{"formula": "Pb3Sn2Se2Te3", "sg": "#107", "case": "+1.5% uniaxial strain along [110]", "xc": "DFT-PBEsol", "computed smallest direct gap [eV]": 0.291}
{"formula": "orthorhombic tridymite (silica)", "sg": "#20", "xc": "mBJ", "computed smallest direct gap [eV]": 8.741, "experiment": "SiO2 (P42/mnm): optical gap = 8.75 eV (single crystal, 290 K, optical absorption threshold)"}